DFT results

| Compound | Symmetry | System | experiment | Method | Remark | Result |
|---|---|---|---|---|---|---|
| ordered Hf0.25Zr0.75N | Pm-3m | - | - | DFT (PBEsol) | - | cell volume per atom 11.7 A^3/atom |
| NaZnAs | P4/nmm | -1.5% biaxial strain in the (001) plane | - | DFT (PBEsol) | - | cell volume per atom 19.5 A^3/atom |
| YRu2Si2 | I4/mmm | - | - | DFT (PBEsol) | - | cell volume per atom 16.3 A^3/atom |
| MgSnP | P4/nmm | - | - | RPBE | doubtful: it includes the strain energy of another functional's geometry | E_f -0.21 eV atom⁻¹ |
| L12 ScGa3 | - | - | - | DFT (PBEsol) | - | density of states within about 0.2 eV of the Fermi energy 0.432 states/eV per atom; G_Hill 44.02 GPa; VRH-averaged elastic modulus E 112.2 GPa; elastic constant C11 146.6 GPa; elastic constant C12 51.37 GPa; elastic constant C44 41.77 GPa |
| L10 AuCu | - | at a pressure of 6 GPa | - | DFT (PBEsol) | - | computed VBM–CBM gap 0.00 eV |
| ordered Ga0.5Al0.5P | P-4m2 | - | - | DFT (PBEsol) | - | m_h* (harmonic average over directions) 0.274 m₀ |
| lithium indium oxide | I41/amd | +2% (001) biaxial strain | - | WC | - | computed minimum direct band gap 2.389 eV |
| KF | Fm-3m | +1.5% biaxial strain in the (001) plane | unstrained KF (Fm-3m): volume = 19.11 Å³/atom (diffraction) | DFT (PBEsol) | - | cell volume per atom 19.2 A^3/atom |
| hexagonal zinc telluride | P63mc | - | ZnTe (F-43m): thermal conductivity = 0.18 W/(cm K), or 18 W/(m K) (300 K, lattice part), thermal conductivity = 18 W/(m K) (300 K); ZnTe (cubic, F-43m): thermal conductivity = 0.18 W/(cm K) (300 K) | PET-OMAD-S (machine-learned potential) | - | κ_l,avg (300 K) 17.14 W m⁻¹ K⁻¹; κ_ph(300 K) perpendicular to the c axis 16.41 W m⁻¹ K⁻¹; lattice contribution to the c-axis thermal conductivity at 300 K 18.60 W m⁻¹ K⁻¹; isotopically pure lattice thermal conductivity κ_pure at 300 K, averaged over x, y and z 17.78 W m⁻¹ K⁻¹ |
| NiCuAl2 | P4/mmm | - | - | DFT-LDA | - | cell volume per atom 11.9 A^3/atom |
| ordered In0.5Al0.5P | P-4m2 | lattice parameters set to GaAlP2 values | - | DFT (PBEsol) | - | electron effective mass m* 0.31 m₀ |
| cubic ruthenium ditelluride | - | - | volume = 21.75 Å³/atom (diffraction) | PET-OMAD-S (machine-learned potential) | - | cell volume per atom 21.8 A^3/atom |
| trigonal yttrium oxyfluoride | - | at a pressure of 5 GPa | YOF (rhombohedral, R-3m) at ambient pressure: density = 5.23 g/cm³ (powder, X-ray density, X-ray diffraction); YOF (β, rhombohedral, R-3m) at ambient pressure: a = 3.826, c = 18.966 Å | DFT (PBEsol) | - | a 3.725 angstrom; c 18.51 angstrom; ρ_calc 5.551 g cm⁻³; average nearest-neighbor distance 2.268 angstrom; shortest O–neighbor distance in the first coordination shell 2.219 angstrom; maximum first-shell O–neighbour separation r_max 2.233 angstrom |
| CsCl-type ruthenium monosilicide | - | +1.5% [110] uniaxial strain | - | DFT (PBE) | without LO-TO splitting | top zone-centre optical mode 247 1/cm |
| InBPSb | R3m | +3% (0001) biaxial strain | - | PET-OMat-S (machine-learned potential) | - | cell volume per atom 23.4 A^3/atom |